First-principles data

| formula | space group | theory | result | measured |
|---|---|---|---|---|
| Ti2AuN | P63/mmc | PBEsol | intrinsic (phonon-limited) resistivity along the easy transport direction at 300 K 24.10 micro-ohm cm; electrical resistivity anisotropy ratio (max/min) 1.26; ρ<sub>ph</sub>(77 K) from Ziman's resistivity formula 2.15 micro-ohm cm; relative temperature coefficient of the electron-phonon resistivity, d(ln ρ)/dT, at 300 K 0.442 % per K; τ<sub>Drude</sub>(300 K) 25.6 fs; plasma frequency (PBEsol) 2.72 eV | - |
| KNaO | P4/nmm | HSE06 | calculated band-gap energy 3.84 eV | - |
| SrSnSe<sub>2</sub> | No. 9 | optB86b-vdW | cell volume per atom 29.3 A^3/atom | - |
| SiSb | No. 129 | PBEsol | calculated band-gap energy 0.00 eV | - |
| Ir<sub>2</sub>BeGa | No. 225 | phonons alone in PBEsol, at 300 K | electron mean free path at 300 K 38.7 nm | - |
| CaYB<sub>8</sub> | No. 47 | r2SCAN | net magnetic moment μ 0.00 Bohr magnetons per atom | - |
| Rb<sub>2</sub>Pb<sub>2</sub>O<sub>3</sub> | No. 199 | r2SCAN | net magnetic moment μ 0.00 Bohr magnetons per atom | - |
| YRh<sub>2</sub> | No. 227 | PBEsol | bulk resistivity at room temperature 24.6 micro-ohm cm | - |
| (N<sub>2</sub>O<sub>4</sub>)(Br<sub>2</sub>) | No. 2 | BSE on r2SCAN | N K-edge linear dichroism 20.091 Mb; BSE core-exciton binding energy of the first N K-edge peak 5.1 eV | - |
| Ra<sub>2</sub>Pt | No. 164 | isotropic Eliashberg theory in PBEsol | isotropic Migdal–Eliashberg critical temperature 0.0 K | - |
| KLi<sub>6</sub>I<sub>7</sub> | No. 36 | r2SCAN+rVV10 | minimum principal piezoelectric strain coefficient for a field along the polar axis -11.5 pC/N; maximum thickness-shear electromechanical coupling coefficient k² 11.4 %; maximum effective transverse piezoelectric coefficient e<sub>31</sub>,f 0.28 C/m2; maximum piezoelectric energy-harvesting FOM (e<sub>31</sub>,f)²/(ε_0ε_r) 1.6 GPa | - |
| Sc3SnC | Pm-3m | r2SCAN+rVV10 | cell volume per atom 18.4 A^3/atom | - |
| monoclinic MgWO<sub>4</sub> | - | HSE06 | calculated band-gap energy 4.76 eV | optical gap 4.17 eV (at an unstated temperature, by ultraviolet–visible spectroscopy, on a sample made by solid-state reaction) |
| NaCl-type ThSe | - | r2SCAN, intrinsic part, bands filled at 300 K | intrinsic spin Hall conductivity calculated with r²SCAN -267 ħ/e S/cm; unconventional spin Hall conductivity (r²SCAN, spin polarisation along the spin flow) 0 ħ/e S/cm | - |
| PSCl | Cm | r2SCAN+D4 | calculated E<sub>g</sub> (direct) 2.51 eV | - |
| Na<sub>2</sub>SrSbH | No. 51 | r2SCAN+rVV10 | cell volume per atom 23.8 A^3/atom | - |